Compound & Symmetry & System & Functional & Remark & Computed band gap [eV] & observed \\
\hline
ZrHfS$_2$Te$_2$ & - & 2D sheet & HSE06 & doubtful: the step to a band edge, which was taken from another method's bands, may not hold here & 0.00 & - \\
Ga4AlAs5 & I-4 & (100) surface, 9.0 Å film & PBE & - & 0.82 & Al0.2Ga0.8As (alloy, F-43m): band gap = 1.76 eV (film, low temperature, -400 mV bias, photocurrent onset) \\
HfNbO4 & P4/mmm & - & PBE & - & 0.00 & - \\
cubic AlPdLi$_2$ (110) surface & #216 & 4.3 Å thick film & PBE & - & 0.00 & - \\
trigonal Te & P3121 & (0001) surface, 13.9 Å film & r2SCAN+rVV10 & - & 0.00 & bulk Te (P3121): band gap = 0.34 eV (300 K) \\
W3Ni & Pm-3m & (111) surface, 6.7 Å film & optB88-vdW & - & 0.00 & - \\
rhombohedral NbHfCN (11$\bar{2}$0) surface & #160 & 4.7 Å thick film & rev-vdW-DF2 & - & 0.00 & - \\
Bi2Te2Se & - & sheet & HSE06 & - & 1.39 & - \\
monoclinic ordered Al$_{0.5}$Ga$_{0.5}$As & #8 & - & HSE06@PBE & - & 1.72 & - \\
tetragonal ZnBeO$_2$ (110) surface & #122 & 6.0 Å thick film & HSE06@PBE & - & 4.52 & - \\
HfZr2TiN2 & Amm2 & (010) surface, 7.6 Å film & PBEsol & - & 0.00 & - \\
YAlN2 & R3m & (11-20) surface, 3.4 Å film & PBEsol & - & 1.34 & - \\
AlB$_3$N$_4$ & - & 2D sheet & PBEsol & - & 4.18 & - \\
tetragonal WZrTe$_8$ (110) surface & #89 & 9.1 Å thick film & PBE & - & 0.00 & - \\
Mo$_4$Ta & - & (0001)-cut slab, slab thickness ca. 14 Å, Miller indices {111} in the underlying cubic lattice, W substitution at the outermost Mo positions & PBEsol & - & 0.00 & - \\
monoclinic ordered Sn$_{0.5}$Ge$_{0.5}$Se & #11 & - & LDA & - & 0.47 & - \\
monoclinic MoW$_2$Si$_6$ (100) surface & #12 & 7.9 Å thick film & PBEsol & - & 0.00 & - \\
tetragonal Co$_2$BaAs$_2$ (101) surface & #139 & 7.4 Å thick film & PW91 & - & 0.00 & bulk Co2BaAs2 (I4/mmm): band gap = 0 eV (metallic, no gap) \\
wurtzite BP (10$\bar{1}$0) surface & #186 & 13.8 Å thick film & PBE+D3(BJ) & - & 0.46 & bulk BP (F-43m): band gap = 2.2 eV (powder, optical spectroscopy) \\
α-cristobalite SiO2 & P41212 & (100) surface, 7.5 Å film & HSE06 & - & 7.43 & bulk SiO2 (phase not stated): band gap = 9.0 eV (indirect) \\
orthorhombic Ge$_2$N$_2$O (010) surface & #36 & 5.8 Å thick film & WC & - & 1.59 & - \\
orthorhombic ordered Sr$_{0.5}$Ca$_{0.5}$H$_2$ (010) surface & #26 & 20.8 Å thick film & LDA & - & 2.64 & - \\
monoclinic MoSTe & #8 & 2D sheet, 1-layer-thick film & PBE & - & 1.33 & - \\
orthorhombic ordered Cd$_{0.5}$Zn$_{0.5}$O (100) surface & #31 & 10.2 Å thick film & PBEsol+D3(BJ) & - & 0.78 & - \\
hexagonal ZnSe & - & - & PBE & - & 1.21 & band gap = 2.8 eV (wurtzite, 0 K, direct) \\
MgHgZnS3 & P3m1 & (11-20) surface, 6.0 Å film & HSE06@PBE & - & 2.99 & - \\
tetragonal ZrSiO$_4$ (110) surface & #141 & 7.1 Å thick film & PBE0@PBE & - & 6.88 & bulk ZrSiO4 (body-centred tetragonal, I41/amd): band gap = 6.5 eV (approximate) \\
hexagonal ordered TiSe$_{0.5}$S$_{0.5}$ (11$\bar{2}$0) surface & #187 & 6.6 Å thick film & PBEsol & - & 0.00 & - \\
AlBN2 & Cm & - & HSE06@PBE & - & 4.26 & - \\
bcc Ag & - & - & vdW-DF-cx & - & 0.00 & Ag (phase not stated): band gap = 0 eV (a metal, no gap) \\
monoclinic ordered Hf$_{0.5}$Zr$_{0.5}$O$_2$ (010) surface & #7 & 5.2 Å thick film & revTPSS & - & 4.20 & - \\
B2 ThP & - & - & r2SCAN+D4 & - & 0.00 & ThP (rocksalt, Fm-3m): band gap = 0 eV (metallic, no gap) \\